Calculations on NiSnO3 (R-3) with r2SCAN yield a largest spin moment on one atom of 1.690 μB. Calculations on Ca₃PtCrO₆ (C2/c, #15) with r2SCAN yield a largest spin moment on one atom of 3.630 μB. Calculations on KMnH₃ (Pm-3m, #221) with LDA (VWN) yield a largest spin moment on one atom of 3.609 μB. With PBE+U, we obtain for Tl₁₄Fe₂O₉ (P3, #143) a largest spin moment on one atom of 4.180 μB. Calculations on In₂MnFeO₆ (P-6m2, #187) ([0001]–[1-100] shear strain: +2.25%) with LDA yield a largest spin moment on one atom of 4.072 μB. With AM05+U, we obtain for Cs₂Fe₂Cl₃I₃ (Cm, #8) a largest spin moment on one atom of 3.687 μB. Calculations on Mn₃Ge (P6₃/mmc, #194) with AM05 yield a largest spin moment on one atom of 1.425 μB. In experiments on it, the ordered moment is 2.5 μB (for Mn, roughly, at 100 K, by neutron diffraction, on a powder). With PBE+U, we obtain for K3NaMnCl6 (R-3c) (spins alternating (0001) planes) a largest spin moment on one atom of 4.584 μB. Calculations on VAlO3 (R-3) with LAK yield a largest spin moment on one atom of 1.848 μB. With PBEsol, we obtain for CrTiCN (Pm, #6) a largest spin moment on one atom of 1.581 μB. With PBE, we obtain for GdAlO3 (R-3c) (+2% uniaxial strain along [1-100]) a largest spin moment on one atom of 6.780 μB. Experiment gives unstrained GdAlO3 (Pnma) an ordered moment of 6.1 μB (for Gd, below 0.83 of the Néel temperature, neutron diffraction). Calculations on cubic potassium manganese fluoride (-2% equibiaxial strain in (001)) with PBEsol yield a largest spin moment on one atom of 4.353 μB, an energy relative to the unstrained cell of 6.024 meV/atom and a mean in-plane stress, positive in tension of -3.074 GPa. In experiments on unstrained KMnF3 (perovskite, Pm-3m), the ordered moment is 5.1 μB (for Mn, neutron diffraction). With PBEsol, we obtain for Rb₂MnHgF₆ (Fm-3m, #225) a largest spin moment on one atom of 4.173 μB. With r2SCAN+rVV10, we obtain for K₂MgFeF₆ (C2/m, #12) a largest spin moment on one atom of 3.432 μB. Calculations on cesium titanium trichloride (P6₃/mmc, #194) with PW91 (remark: doubtful) yield a largest spin moment on one atom of 0.807 μB. With r2SCAN, we obtain for Ag₂MnSiO₅ (P4/nmm, #129) a largest spin moment on one atom of 3.730 μB. With LDA, we obtain for PrBiTe₂Cl₂ (P4mm, #99) a largest spin moment on one atom of 2.020 μB. Calculations on Gd₅Al₂Sb₆ (Pbam, #55) with PBE+U yield a largest spin moment on one atom of 7.060 μB. Calculations on calcium pyrovanadate (P-1, #2) with PBE+U yield a largest spin moment on one atom of 0.000 μB. Calculations on KNaFeF₄ (Fmm2, #42) with PBEsol yield a largest spin moment on one atom of 3.464 μB. Calculations on CdMn3Se4 (P3m1) (+0.8% biaxial strain in the (0001) plane) with PBE yield a largest spin moment on one atom of 4.292 μB, an energy relative to the unstrained cell of 0.766 meV/atom and a mean in-plane stress, positive in tension of 0.599 GPa. With PBE+U, we obtain for Cs3VF8 (P63mc) a largest spin moment on one atom of 0.000 μB. With PBEsol, we obtain for LiFeS₂O₈ (C2/m, #12) a largest spin moment on one atom of 4.027 μB. Measurements on LiFeS2O8 (P21/c) find an ordered moment of 4.33 μB (for Fe, 1.85 K, neutron powder diffraction). Calculations on CdMnTi₂O₆ (R3, #146) (+0.75% equibiaxial strain in (0001)) with LDA yield a largest spin moment on one atom of 4.634 μB. With PBE+U, we obtain for LiFeSi2O6 (C2/c) a largest spin moment on one atom of 4.340 μB. With HSEsol, we obtain for manganese(II) chloride (P-3m1, #164) (with the lattice vectors of TiCl₂) a largest spin moment on one atom of 4.417 μB. Calculations on La₃Fe₅HfO₁₄ (P321, #150) with r2SCAN yield a largest spin moment on one atom of 4.020 μB. With PBE, we obtain for NaMnAsO₄ (Pnma, #62) ([010]–[100] shear strain: +2.4%) (remark: not the ground state) a largest spin moment on one atom of 4.098 μB, an energy relative to the unstrained cell of 0.606 meV/atom and a shear stress of 0.605 GPa. Calculations on alpha-molybdenum trichloride (C2/m, #12) with LDA yield a largest spin moment on one atom of 1.529 μB. Calculations on yttrium chromite (R-3c, #167) (-0.5% equibiaxial strain in (0001)) with PBE yield a largest spin moment on one atom of 2.623 μB, an energy relative to the unstrained cell of 0.763 meV/atom and a mean in-plane stress, positive in tension of -1.972 GPa. Experimentally, unstrained YCrO3 (orthorhombic perovskite, Pnma) has an ordered moment of 3 μB (for Cr, neutron diffraction). With r2SCAN, we obtain for CaScMnO₄ (P2₁2₁2₁, #19) a largest spin moment on one atom of 3.680 μB. Calculations on Ge₂TiSbTe₅ (P3m1, #156) (uniaxial strain ∥ [11-20]: -3%, transverse dimensions constant) with rev-vdW-DF2 yield a largest spin moment on one atom of 0.777 μB, an energy relative to the unstrained cell of 7.186 meV/atom and a uniaxial stress, positive in tension of -2.702 GPa.